DFT results

| formula | symmetry | case | theory | remark | result | experimental value |
|---|---|---|---|---|---|---|
| rhombohedral CdInAsTe | No. 160 | - | SG4 | - | incompressibility 47 GPa | - |
| orthorhombic Fe2PtNi9 | No. 65 | uniaxially strained by +3% along [001] | MACE-MPA-0 (machine-learned potential) | - | volume 11.6 Å3/atom | - |
| tetragonal Sn2TeO5 | No. 114 | - | r2SCAN | - | harmonic average of the effective mass of holes over crystal directions 3.535 m_0 | - |
| trigonal Ca2CN2H2 | No. 164 | - | PBEsol | - | elastic constant C13 40.32 GPa; elastic constant C33 134.8 GPa; elastic constant C44 9.13 GPa; VRH Poisson's ratio 0.351; polycrystalline P-wave velocity 6.381 km/s; polycrystalline transverse sound velocity 3.057 km/s | - |
| monoclinic Rb8SeSTe2 | No. 10 | - | HSE06 | - | calculated band gap 2.56 eV | - |
| K2VBr6 | Fm-3m | spins ferromagnetic | mBEEF | - | total magnetic moment per atom 0.11 μB per atom | - |
| orthorhombic Ag6O2ClBr | No. 65 | - | WC | - | incompressibility 82 GPa | - |
| Nb2MoO8 | Cmm2 | at 7.5 GPa | HSE06 | - | calculated band gap 2.52 eV | - |
| tetragonal YScAl6 | No. 123 | with the lattice vectors of YScGa6 | N12 | - | N(E) within ~0.2 eV of E_F 0.308 states/eV per atom | - |
| rhombohedral Ga6AlN3As4 | No. 160 | - | PBEsol | - | volumetric mass density 5.890 g/cm³; mean nearest-neighbor separation 2.420 angstrom; lattice parameter a 3.063 angstrom; unit-cell edge length c 81.93 angstrom; first-shell ⟨d⟩ at the Ga site 2.595 angstrom | - |
| HfTaSi2C4 | P3m1 | - | PBEsol | - | N(E) within ~0.2 eV of E_F 0.372 states/eV per atom | - |
| tetragonal Ba3SrNi2Sb2O12 | No. 115 | with the lattice vectors of Ba3SrNi2Bi2O12 | v2-sregTM | - | total magnetic moment per atom 0.10 μB per atom | - |
| Ba4TiRuO8 | Cmmm | -1.5% uniaxial strain along [010] | rSCAN | - | maximum local spin moment 1.424 μB | - |
| tetragonal CuYS2 | No. 115 | - | r2SCAN | - | formation energy -1.41 eV per atom | - |
| tetragonal SrPbTe2 | No. 123 | with the lattice vectors of CaPbTe2 | SG4 | - | elastic constant C33 136.0 GPa; elastic constant C44 8.58 GPa; VRH Poisson's ratio 0.309 | - |
| tetragonal GaPdMn2N | No. 123 | - | PBEsol | not the ground state | total magnetic moment per atom 0.83 μB per atom | - |
| tetragonal CsRb2AsO4 | No. 121 | - | vdW-DF-cx | doubtful | harmonic average of the effective mass of holes over crystal directions 3.485 m_0 | - |
| hexagonal Pt2Si | - | applied [1-100]–[11-20] shear of +3% | r2SCAN | - | mean nearest-neighbor separation 2.404 angstrom; shortest Pt–neighbor distance in the first coordination shell 2.353 angstrom; distance from Pt to its farthest first-shell neighbor 2.874 angstrom | - |
| Cs2K3AuO2Te | P-4m2 | - | PBEsol | - | incompressibility 22 GPa | - |
| Ba3SrTaNbO9 | P3m1 | +1% biaxial strain in the (0001) plane | r2SCAN | - | volume 15.8 Å3/atom | - |
| orthorhombic TaPd3 | No. 59 | - | r2SCAN | - | N(E) within ~0.2 eV of E_F 0.497 states/eV per atom; VRH shear modulus G 76.29 GPa; VRH-averaged elastic modulus E 205.7 GPa; VRH Poisson's ratio 0.348; polycrystalline P-wave velocity 4.898 km/s; polycrystalline transverse sound velocity 2.365 km/s | - |
| triclinic C10H7N3 | No. 2 | +1.2% equibiaxial strain in (010) | r2SCAN+D3(BJ) | - | volume 10.2 Å3/atom | unstrained C10H7N3 (P-1): volume 10.36 Å³/atom (114 K, diffraction) |
| Mg2GaAl2 | P2/m | - | PBEsol | - | lattice parameter a 4.374 angstrom; unit cell dimension b 3.048 angstrom; unit-cell edge length c 7.283 angstrom; volumetric mass density 3.084 g/cm³; mean nearest-neighbor separation 2.775 angstrom; angle β between the conventional lattice vectors a and c 107.1 degrees | - |
| Li2Al2SeS3 | P1 | P1 order with 58% unlike pairs | optB88-vdW | - | harmonic average of the effective mass of holes over crystal directions 0.951 m_0 | - |
| monoclinic C2H2Cl4 | No. 14 | - | r2SCAN+D3(BJ) | - | volume 17.3 Å3/atom | volume 18.25 Å³/atom (150 K, diffraction) |
| orthorhombic Mg2MnSe3 | No. 44 | at 1 GPa | PBEsol | - | lattice parameter a 4.156 angstrom; unit cell dimension b 12.39 angstrom; unit-cell edge length c 5.831 angstrom; volumetric mass density 3.765 g/cm³; mean nearest-neighbor separation 2.510 angstrom; shortest Mn–neighbor distance in the first coordination shell 2.483 angstrom | - |
| tetragonal YCuSi | No. 129 | at 6 GPa | optB88-vdW | - | N(E) within ~0.2 eV of E_F 0.367 states/eV per atom | - |
| orthorhombic Nb3TaO8 | No. 47 | - | rSCAN | - | N(E) within ~0.4 eV of E_F 0.418 states/eV per atom | - |
| tetragonal TiCo3 | No. 139 | - | r2SCAN | doubtful | volume 11.8 Å3/atom | TiCo3 (Pm-3m): volume 11.80 Å³/atom (diffraction) |
| MnFeGe | Pmmn | at 8 GPa | MACE-MPA-0 (machine-learned potential) | - | volume 12.6 Å3/atom | - |
| tetragonal Sr2IrO4 | No. 123 | -2% equibiaxial strain in (100) | PBEsol | - | total magnetic moment per atom 0.00 μB per atom | unstrained Sr2IrO4 (I41/acd): saturation moment per atom 0.02 μB (weak ferromagnetic net moment from canted spins) |
| monoclinic Cu2ZnGeSTe3 | No. 8 | -1.2% equibiaxial strain in (001) | r2SCAN | - | lattice parameter a 8.131 angstrom; unit cell dimension b 8.204 angstrom; unit-cell edge length c 7.123 angstrom; volumetric mass density 5.750 g/cm³; mean nearest-neighbor separation 2.395 angstrom; shortest Cu–neighbor distance in the first coordination shell 2.264 angstrom | - |